- PtRb₂Si₂ in No. 164: PBE volume per atom 41.7 Å3/atom
- O₂Rh in No. 136: PBEsol volume per atom 10.2 Å3/atom
- Co₃S₄ in No. 227: PET-MAD-S 1.6 (machine-learned potential) volume per atom 14.1 Å3/atom [measured: volume 14.84 Å³/atom (diffraction)]
- AgAu₄ in No. 166: RPBE volume per atom 18.7 Å3/atom
- CGeSi₂ in No. 115, under biaxial strain of -1% in the (001) plane: PET-OMat-S (machine-learned potential) volume per atom 15.2 Å3/atom
- ordered K₀.₅Na₀.₅ZnF₃ in No. 225, uniaxial strain ∥ [001]: -1.5%: PBE volume per atom 13.7 Å3/atom
- γ-BrCu in No. 216, uniaxial strain ∥ [111]: +1%: PET-OMAD-S (machine-learned potential) volume per atom 21.9 Å3/atom [measured: unstrained BrCu (F-43m): volume 23.09 Å³/atom (diffraction)]
- wurtzite GaSb in P63mc, +1% biaxial strain in the (0001) plane: PET-OMAD-S+D3(BJ) (machine-learned potential) volume per atom 27.9 Å3/atom
- In₂NSb in No. 123: PBEsol volume per atom 21.2 Å3/atom
- InO₄Sb in No. 152: PBEsol volume per atom 16.6 Å3/atom
- hcp Tm in No. 194, uniaxial strain ∥ [112̄0]: -3%: PET-OMat-S (machine-learned potential) volume per atom 30.0 Å3/atom [measured: unstrained Tm (P63/mmc): volume 30.10 Å³/atom (diffraction)]
- Al₂LaO₆Y in No. 121: PBEsol volume per atom 10.4 Å3/atom
- B1 ClK, at a pressure of 4 GPa: PW91 volume per atom 27.3 Å3/atom [measured: ClK (Fm-3m) at ambient pressure: volume 31.15 Å³/atom (diffraction)]
- BiCoO2S in Pmm2, at 4.5 GPa: rev-vdW-DF2 volume per atom 13.9 Å3/atom
- PdSi₂Zr in No. 26: PBEsol volume per atom 16.0 Å3/atom
- ordered Sr₀.₅Ca₀.₅TiO₃ in No. 99: r2SCAN volume per atom 11.8 Å3/atom